Formula, Symmetry, System, Theory, Remark, Result, measured
Fe3Co3Pt2, Fmmm, -, HSE, -, density of states within about 0.2 eV of the Fermi level 0.221 states/eV per atom; spin polarisation near the Fermi level -36.32 %; largest spin moment on one atom 3.378 μB, -
Cu5Rh7, P3m1, -, PET-OMat-S (machine-learned potential), -, volume 13.4 Å³/atom, -
MgNi2Al, P4/mmm, -, mBEEF, -, formation energy -0.52 eV/atom, -
gallium tantalate, C2/m, -, PET-OMat-S (machine-learned potential), without LO-TO splitting, highest zone-center phonon frequency 905 cm-1, -
MgSbSe2I, C2/m, -, PET-OMAD-S (machine-learned potential), -, volume 26.8 Å³/atom, -
HfSi5N8, I-4, "biaxial ε∥ = +1%, (001) plane", r²SCAN, -, "energy relative to the unstrained cell 1.946 meV/atom; mean in-plane stress, positive in tension 3.144 GPa", -
Ga3Al2N2As3, Cm, -, SevenNet-0 (machine-learned potential), -, shear modulus (Hill average) 27.24 GPa; Young's modulus (Hill average) 72.29 GPa; Poisson's ratio (Hill average) 0.327; longitudinal speed of sound in a polycrystal 4.712 km/s; transverse speed of sound in a polycrystal 2.390 km/s; elastic Debye temperature 304.5 K, -
CuAgSb2O4, Pmn21, -, PBEsol+U, -, mean electron effective mass 0.75 m_e, -
C8H18N2Te4, C2/m, -, HSE06+D3(BJ), without LO-TO splitting, highest zone-center phonon frequency 3132 cm-1, -
Sr3V2O8, R-3m, -, GW (G0W0 from PBE), -, computed band gap 6.19 eV, "band gap = 3.45 eV (powder, 295 K, UV-visible diffuse reflectance)"
WMo2S5Te, P3m1, -, r2SCAN+D3(BJ), doubtful: the smearing may have much effect on the result, elastic constant C11 222.1 GPa; elastic constant C12 52.04 GPa, -
CsRbSn2O3, R-3m, -, GGA-PBEsol, doubtful, static dielectric constant 10.5, -
C2H6Zn, P21/c, -, HSE12s, -, computed band gap 5.58 eV, -
nickel germanide, P4/mmm, fixed NiSi cell, CHGNet 0.3.0 (machine-learned potential), -, bulk modulus 401 GPa, -
Hf3Ti3CoSeS, P-6, "biaxial ε∥ = +1.6%, (0001) plane", HSE, -, computed band gap 0.00 eV, -
WCoGe, Pnma, -, PET-OMat-S (machine-learned potential), -, formation energy -0.02 eV/atom, -
WNi4Al3, I4/mmm, -2% strain applied along the [001] axis, PBEsol+DMFT, -, computed band gap 0.00 eV, -
Sr3Zn2P4, C2/m, -, SOGGA, -, volume 21.9 Å³/atom, -
aluminum diboride, P6/mmm, -2% strain applied along the [1-100] axis, r²SCAN, -, "density of states within about 0.2 eV of the Fermi level 0.116 states/eV per atom; energy relative to the unstrained cell 6.568 meV/atom; uniaxial stress, positive in tension -12.24 GPa", -
Ba2YbTaO6, Fm-3m, -, GGA-PBEsol, -, volume 14.5 Å³/atom, volume = 14.77 Å³/atom (diffraction)
H4MnBi3NS6, R3, -, PET-OMat-S (machine-learned potential), -, shear modulus (Hill average) 10.17 GPa; Young's modulus (Hill average) 26.79 GPa; elastic constant C11 32.42 GPa; elastic constant C12 22.46 GPa; elastic constant C13 14.81 GPa; elastic constant C33 51.02 GPa, -
ScBiTe, P4/nmm, -, DFT-LDA, -, bulk modulus 70 GPa, -
ScPt5As, P4/mmm, -, WC, -, density of states within about 0.2 eV of the Fermi level 0.231 states/eV per atom, -
BaYMn4P4, P4/mmm, P = 3 GPa, r2SCAN+rVV10, -, density of states within about 0.2 eV of the Fermi level 0.382 states/eV per atom; spin polarisation near the Fermi level -8.96 %; largest spin moment on one atom 2.090 μB, -
BaPb3, R-3m, -, GGA-PBEsol, -, density of states within about 0.4 eV of the Fermi level 0.513 states/eV per atom, -
monoclinic CaGe2O5, -, "biaxial ε∥ = +1.2%, (100) plane", PBEsol+D3, -, computed smallest direct gap 2.366 eV, -
CaSnTeO6, P312, +1% strain applied along the [1-100] axis, GGA-PBEsol, -, volume 13.5 Å³/atom, -
In5BAs6, Pm, +2% biaxial strain in the (001) plane, PET-OMAD-S (machine-learned potential), -, "energy relative to the unstrained cell 6.857 meV/atom; mean in-plane stress, positive in tension 2.138 GPa", -
Sr3Mg2P4, C2/m, -, vdW-DF-cx, -, computed band gap 0.00 eV, -
Ga2AlTe4, Aem2, -, MVS, -, density of states within about 0.4 eV of the Fermi level 0.210 states/eV per atom, -
C8H8Br4, P21/c, "biaxial ε∥ = +1.5%, (001) plane", DFT-LDA, -, computed smallest direct gap 3.359 eV, -
HgBe4SSe4, R3m, -, GGA-PBEsol, -, hole mass (harmonic mean over directions) 0.416 m_e, -